Calculations on Co3Al [#139] with DFT-HSE06 (remark: doubtful) yield a volume of 12.0 Å³ per atom. Calculations on FeNbF6 [#225] with DFT (LDA) yield a volume of 15.3 Å³ per atom. As measured, FeNbF6 (R-3) has a volume of 14.92 Å³/atom (diffraction). With DFT-PBEsol, we obtain for TiNbTaN3 [#8] a volume of 10.3 Å³ per atom. With PET-OMAD-S (machine-learned potential), we obtain for Cd3SnSeTe3 [#160] a volume of 34.6 Å³ per atom. Calculations on HfPdNiAl [#186] with DFT-r2SCAN yield a volume of 15.5 Å³ per atom. Calculations on bismuth dioxide (BiO2) [#15] (+3% uniaxial strain parallel to [001]) with HISS yield a volume of 14.5 Å³ per atom. Experimentally, unstrained BiO2 (C2/c) has a volume of 13.98 Å³/atom (diffraction). Calculations on ZrIrCu [#63] (under 15 GPa) with r2SCAN+D3(BJ)-ATM+SOC yield a volume of 15.2 Å³ per atom. Calculations on cadmium oxide (CdO) [#225] with AM05 yield a volume of 13.0 Å³ per atom. Experimentally, it has a volume of 12.95 Å³/atom (diffraction). With DFT-r2SCAN, we obtain for TaMoVCrC2 [#99] (+1% uniaxial strain parallel to [110]) a volume of 11.5 Å³ per atom. With r2SCAN+rVV10, we obtain for Sr2MnSnO6 [#87] ((001) plane strained biaxially by -1.2%) a volume of 11.8 Å³ per atom. With DFT-r2SCAN, we obtain for NbWB2 [#26] a volume of 10.8 Å³ per atom. Calculations on Ca2LaTaO6 [#12] with DFT-PBEsol yield a volume of 14.1 Å³ per atom. Calculations on cupric oxide (CuO) [#131] ((100) plane strained biaxially by +4.5%) with DFT-PBEsol yield a volume of 11.2 Å³ per atom. Experimentally, unstrained CuO (C2/c) has a volume of 10.13 Å³/atom (diffraction). With DFT-PBEsol, we obtain for magnesium orthosilicate (Mg2SiO4) [#164] (+1.2% uniaxial strain parallel to [11-20]) a volume of 10.5 Å³ per atom. Experimentally, unstrained Mg2SiO4 (Pnma) has a volume of 10.31 Å³/atom (77 K, diffraction). Calculations on LuHAt2 [#194] (under 1 GPa) with rVV10 yield a volume of 26.9 Å³ per atom. Calculations on Mg2NbPd3 [#123] with r2SCAN+D3(BJ)+SOC yield a volume of 15.4 Å³ per atom. With HSE06+D3(BJ), we obtain for AsF4 [#1] (under 4.5 GPa) a volume of 11.9 Å³ per atom. Calculations on Ti3O4 [I4/mmm] with MACE-MPA-0 (machine-learned potential) yield a volume of 10.2 Å³ per atom. With DFT-HSE06, we obtain for SrPdCuGe2 [#119] (under 12 GPa) a volume of 17.3 Å³ per atom. Calculations on Ga3AlN3P [R3m] (+2% biaxial strain in the (0001) plane) with DFT-PBEsol yield a volume of 13.5 Å³ per atom. With rVV10, we obtain for La2Pt2IBr [#12] a volume of 31.9 Å³ per atom. Calculations on L10 CoPt [#123] (-2% uniaxial strain parallel to [001]) with DFT-PBEsol yield a volume of 12.9 Å³ per atom. Measurements on unstrained CoPt (P4/mmm) find a volume of 13.34 Å³/atom (diffraction). Calculations on full-Heusler NbNi2Ga with N12 yield a volume of 12.9 Å³ per atom. Calculations on Sr2NiAu3Zn4 [Amm2] with DFT-r2SCAN yield a volume of 20.4 Å³ per atom. Calculations on Cs2LiAlCl6 [#225] with vdW-DF-cx yield a volume of 24.6 Å³ per atom. With PET-OMat-S (machine-learned potential), we obtain for CsMgSbBr6 [#149] (under 3 GPa) a volume of 33.9 Å³ per atom. With DFT-r2SCAN, we obtain for AgRu7 [#123] a volume of 14.0 Å³ per atom. Calculations on TiNiCoAl [#216] (under 8 GPa) with SevenNet-l3i5 (machine-learned potential) yield a volume of 12.0 Å³ per atom. With DFT-PBEsol, we obtain for Li2YSbTe3Se [#6] a volume of 26.3 Å³ per atom. With DFT (LDA), we obtain for Ag5Li [Pmmm] a volume of 15.7 Å³ per atom. With DFT-HSE06, we obtain for Ca2Rh3Ni [#166] a volume of 16.9 Å³ per atom. With DFT-r2SCAN, we obtain for Al7P2As3N2 [R3m] a volume of 18.4 Å³ per atom.